DFT results

Within DFT-r2SCAN, MgIr3 intermetallic (Imm2, No. 44) (at 12 GPa) (remark: without LO-TO splitting) is found to have an ω_max(Γ) of 368 1/cm.
Within DFT-HSE06, MgMoN2 (P63/mmc) (remark: without LO-TO splitting) is found to have an ω_max(Γ) of 820 1/cm.
Within DFT-r2SCAN, InAg2Bi intermetallic (Pm, No. 6) (at 8 GPa) (remark: without LO-TO splitting) is found to have an ω_max(Γ) of 162 1/cm.
Within DFT-r2SCAN, Mo2In3Sb (molybdenum indium antimonide) (Fmm2, No. 42) (remark: without LO-TO splitting) is found to have an ω_max(Γ) of 235 1/cm.
Within PET-MAD-S 1.6 (machine-learned potential), Ga3Al3B2P8 (R3m, No. 160) (remark: without LO-TO splitting) is found to have an ω_max(Γ) of 750 1/cm.
GaBAs2 (R3m) (at 7.5 GPa) was studied in DFT-PBEsol (remark: without LO-TO splitting), where its ω_max(Γ) equals 676 1/cm.
Within optPBE-vdW, BaIn2AgZn intermetallic (I4mm, No. 107) (remark: without LO-TO splitting) is found to have an ω_max(Γ) of 145 1/cm.
MnGa intermetallic (Pm-3m, No. 221) was studied in PET-OMat-S (machine-learned potential) (remark: without LO-TO splitting), where its ω_max(Γ) equals 231 1/cm.
Within DFT-HSE06, In2Al2P3As (P-4m2, No. 115) (uniaxially strained by -1.5% along [110]) (remark: without LO-TO splitting) is found to have an ω_max(Γ) of 429 1/cm.
Within DFT-HSE06, ScAgZnAl intermetallic (F-43m, No. 216) (remark: without LO-TO splitting) is found to have an ω_max(Γ) of 237 1/cm.
Within PET-OMAD-S (machine-learned potential), Ti2Ag2InGa intermetallic (P-6m2, No. 187) (remark: without LO-TO splitting) is found to have an ω_max(Γ) of 221 1/cm.
Hf7Ir intermetallic (I4/mmm, No. 139) was studied in DFT-r2SCAN (remark: without LO-TO splitting), where its ω_max(Γ) equals 168 1/cm.
Within DFT-r2SCAN, TlCu2InCl6 (thallium copper indium chloride) (R-3, No. 148) (at 4 GPa) (remark: without LO-TO splitting) is found to have an ω_max(Γ) of 313 1/cm.
MoV2S6 (molybdenum vanadium sulfide) (R-3, No. 148) (+2.4% [11-20] uniaxial strain, lateral dimensions fixed) was studied in rVV10 (remark: without LO-TO splitting), where its ω_max(Γ) equals 404 1/cm.
La3NiAg2 intermetallic (P4/mmm, No. 123) (fixed Y3NiAg2 cell) was studied in MACE-MPA-0 (machine-learned potential) (remark: without LO-TO splitting), where its ω_max(Γ) equals 131 1/cm.
Within HISS, Co3Si (cobalt silicide) (Pm-3m, No. 221) ((111)-plane biaxial strain: +1.5%) (remark: without LO-TO splitting) is found to have an ω_max(Γ) of 313 1/cm.
Within DFT-HSE06, TiNH (F-43m) (+1.5% shear strain between [001] and [110]) (remark: without LO-TO splitting) is found to have an ω_max(Γ) of 1216 1/cm.
Within DFT-r2SCAN, Cs2Hg3Zr2S8 (cesium mercury zirconium sulfide) (P-1, No. 2) (remark: without LO-TO splitting) is found to have an ω_max(Γ) of 382 1/cm.
Within DFT-r2SCAN, K3NbO4 (Imm2) (remark: without LO-TO splitting) is found to have an ω_max(Γ) of 849 1/cm.
B19 MoIr (Pmma, No. 51) ((001)-plane biaxial strain: +2%) was studied in vdW-DF2 (remark: doubtful: differences from other cells or methods may come from unequal k-meshes, smearings or other settings; without LO-TO splitting), where its ω_max(Γ) equals 192 1/cm.
Ta2MoIr (Fm-3m) was studied in DFT-r2SCAN (remark: without LO-TO splitting), where its ω_max(Γ) equals 233 1/cm.
Al5PBi2Sb2 (R3m, No. 160) was studied in GAM (remark: without LO-TO splitting), where its ω_max(Γ) equals 399 1/cm.
zinc-blende GaN (F-43m) was studied in DFT-PBEsol (remark: without LO-TO splitting), where its ω_max(Γ) equals 537 1/cm. In the lab, it shows a highest zone-centre phonon of 552 cm⁻¹.
Within PET-OMAD-S (machine-learned potential), ZrAuAl intermetallic (P63/mmc, No. 194) (uniaxially strained by +3% along [11-20]) (remark: without LO-TO splitting) is found to have an ω_max(Γ) of 316 1/cm.